rock-salt GaAs (Fm-3m)
functional: DFT (PBEsol)
mean atomic volume: 18.8 Å³ per atom
measured: GaAs (F-43m): volume = 22.59 Å³/atom (diffraction)

ordered AlP0.5As0.5 (P3m1), -0.75% (0001) biaxial strain
functional: DFT (PBEsol)
mean atomic volume: 21.4 Å³ per atom

ordered Hf0.25Ti0.75O2 (C222), -2% (001) biaxial strain
functional: DFT (PBEsol)
mean atomic volume: 11.7 Å³ per atom

In2GeO2 (C2/c)
functional: DFT (PBE)
mean atomic volume: 20.7 Å³ per atom

Mg2Zn2S3Se (P1), P1 ordering, 67% unlike pairs
functional: r2SCAN meta-GGA
mean atomic volume: 21.8 Å³ per atom

ordered Ga0.5Al0.5As (P-4m2)
functional: DFT (PBEsol)
mean atomic volume: 22.8 Å³ per atom

AgInSTe (C2), I212121 ordering
functional: DFT (PBE)
mean atomic volume: 29.8 Å³ per atom

HfN (P63/mmc)
functional: PET-OMat-S (machine-learned potential)
mean atomic volume: 12.1 Å³ per atom
measured: HfN (Fm-3m): volume = 11.53 Å³/atom (diffraction)

TiSiO4 (Cmmm), -0.5% biaxial strain in the (001) plane
functional: rigid-ion Morse (force field)
mean atomic volume: 9.3 Å³ per atom

HfCo3B2 (P6/mmm)
functional: DFT (PBE)
mean atomic volume: 10.2 Å³ per atom
measured: volume = 10.27 Å³/atom (diffraction)

SrB6 (Pm-3m), -2.4% uniaxial strain along [110]
functional: r2SCAN meta-GGA
mean atomic volume: 10.4 Å³ per atom

Ni3AuIn2 (I4mm)
functional: DFT (PBEsol)
mean atomic volume: 15.6 Å³ per atom